Computed values

Stillinger-Weber (force field) predicts that rhombohedral CdHg3S2Te2 [R3m] has a mean atomic volume of 29.1 Å³ per atom. PET-MAD-S 1.6+D3(BJ) (machine-learned potential) predicts that rhombohedral Al7As3Sb4 [R3m] has a lowest optical-branch frequency at the BZ center (negative for an imaginary mode) of 33.07 cm^-1, a directionally averaged lattice thermal conductivity κL at 300 K of 26.10 W/(m·K), a lattice thermal conductivity κ⊥ (normal to c) at 300 K of 29.84 W/(m·K), a c-axis lattice thermal conductivity at 300 K of 18.62 W/(m·K) and an orientation-averaged phonon thermal conductivity at 300 K for isotopically pure material of 26.40 W/(m·K). PBEsol gives Ag2HgSnTe4 [I-42m] a GH of 13.19 GPa, a Young's modulus (Voigt–Reuss–Hill average) of 36.05 GPa, an elastic stiffness constant C11 of 55.93 GPa, an elastic stiffness constant C12 of 39.47 GPa, an elastic stiffness constant C13 of 39.96 GPa and an elastic stiffness constant C33 of 54.30 GPa. MACE-MPA-0+D3(BJ) (machine-learned potential) gives trigonal MgHgZn2Te4 [P3m1] (remark: without LO-TO splitting) a highest phonon wavenumber at q = 0 (without LO–TO splitting) of 263 cm^-1. optB86b-vdW gives trigonal Tl2Te [P-3m1] (remark: without LO-TO splitting) a highest phonon wavenumber at q = 0 (without LO–TO splitting) of 74 cm^-1. HSE06 gives tetragonal MgIr2Ga [P4/mmm] (+1.5% isotropic strain within the (100) plane) a N(E) within ~0.2 eV of EF of 0.210 states/eV per atom, an average electron speed at the Fermi level of 11.10 10⁵ m/s, a strain energy of 7.722 meV per atom and a mean in-plane normal stress in the tension-positive convention of 5.696 GPa. MACE-MPA-0 (machine-learned potential) predicts that trigonal ZnIr2Sn2 [P-3m1] has a GH of 43.63 GPa, a Young's modulus (Voigt–Reuss–Hill average) of 118.0 GPa, an elastic stiffness constant C11 of 170.3 GPa, an elastic stiffness constant C12 of 102.6 GPa, an elastic stiffness constant C13 of 103.5 GPa and an elastic stiffness constant C33 of 257.4 GPa. HSE06 predicts that orthorhombic La2Pt2Mg [Immm] has a lowest optical-branch frequency at the BZ center (negative for an imaginary mode) of 80.98 cm^-1. PBEsol predicts that rhombohedral Rb2Au6SiGe [R3m] has a maximum zone-centre vibrational frequency of the computational cell of 316.6 cm^-1 and a mixing energy relative to RbAu3Si and RbAu3Ge in the R3m structure of -1.500 meV per atom. PBEsol gives monoclinic Mg2VO4 [C2/m] a crystal density of 3.423 g/cm³, an avg. NN distance rNN of 1.912 angstrom, an a of 10.89 angstrom, a unit-cell edge length b of 3.156 angstrom, a lattice parameter c of 4.913 angstrom and a conventional-cell β of 109.9 deg. In experiments on Mg2VO4 (spinel, Fd-3m), the density is 3.66 g/cm³ (X-ray density). rVV10 gives Ir4Se3SF4 [R3m] an effective mass of electrons of 1.09 m₀. r²SCAN predicts that Cs2PdF6 [P-3m1] (at 5 GPa) has a computed band-gap energy of 2.77 eV. HSE06 gives tetragonal Pt2Si (uniaxial strain ε = +2% along [001]) a lowest optical-branch frequency at the BZ center (negative for an imaginary mode) of 126.9 cm^-1. HSE12s gives tetragonal Mg3SnTe4 [P4/mmm] an elastic stiffness constant C44 of 25.56 GPa, a ν (Hill average) of 0.242, a longitudinal sound speed in the polycrystalline material of 4.122 km/s, an aggregate shear-wave velocity VS of 2.404 km/s and a θD from the mean sound velocity of 262.3 K. WC predicts that trigonal B2NP [P3m1] has a θD from the mean sound velocity of 1236 K. PET-OMat-S (machine-learned potential) predicts that tetragonal LiGaI4 [I-4] has a mean atomic volume of 44.8 Å³ per atom. rVV10 gives trigonal In2GaTeSe2 [P3m1] (uniaxial strain ε = -1.6% along [11-20]) a strain energy of 1.306 meV per atom and a longitudinal stress in uniaxial tension (+) or compression (−) of -0.857 GPa. r²SCAN predicts that monoclinic HfW2TiSi4 [Pm] has a mean atomic volume of 15.0 Å³ per atom. HSE06 gives tetragonal MnCdTe2 [P-4m2] a mean atomic volume of 34.0 Å³ per atom. r2SCAN+D3(BJ)-ATM predicts that monoclinic Mg4ZnHgO6 [C2/m] has a mean atomic volume of 10.2 Å³ per atom. vdW-DF2 predicts that tetragonal Ga4AlN5 [I-4m2] has a computed band-gap energy of 1.57 eV. In experiments on Al0.2Ga0.8N (alloy, P63mc), the band gap is 3.81 eV (film, photoluminescence peak). PET-MAD-S 1.6 (machine-learned potential) predicts that B4N3P [Cm] (remark: without LO-TO splitting) has a highest phonon wavenumber at q = 0 (without LO–TO splitting) of 1104 cm^-1. HSE06 gives CaTaN2 [R-3m] a θD from the mean sound velocity of 623.5 K. r²SCAN predicts that trigonal Al3N2As [P3m1] (constrained to the Al3N2P lattice) has an avg. NN distance rNN of 1.958 angstrom and an average of the 4 shortest interatomic distances from the As site of 2.304 angstrom. PBEsol gives tetragonal Ni8Sn [I4/mmm] (+1.5% isotropic strain within the (001) plane) a net spin moment of 0.27 Bohr magnetons per atom. rVV10 gives monoclinic InGa2Te2Se [Cm] (-1.5% isotropic strain within the (001) plane) (remark: without LO-TO splitting) a highest phonon wavenumber at q = 0 (without LO–TO splitting) of 261 cm^-1. r²SCAN predicts that orthorhombic MoZn5 [Cmmm] has a mean atomic volume of 14.0 Å³ per atom. rVV10 gives trigonal Ge2SSe3 [P-3m1] a N(E) within ~0.4 eV of EF of 0.428 states/eV per atom. PET-OMAD-S (machine-learned potential) predicts that tetragonal InGaB2N4 [I-42m] has an elastic stiffness constant C44 of 140.7 GPa, a ν (Hill average) of 0.260, a hardness (Vickers, empirical estimate) of 20.03 GPa, a longitudinal sound speed in the polycrystalline material of 8.284 km/s, an aggregate shear-wave velocity VS of 4.720 km/s and a θD from the mean sound velocity of 747.0 K. HSE12s predicts that tetragonal LaSn2Sb [P4/mmm] has a N(E) within ~0.2 eV of EF of 0.497 states/eV per atom. AM05 predicts that tetragonal IrIn2 [P4/mmm] has a heat of formation of -0.10 eV atom⁻¹. mTASK predicts that tetragonal BaSn2S3 [I4/mmm] has an effective mass of electrons of 0.20 m₀.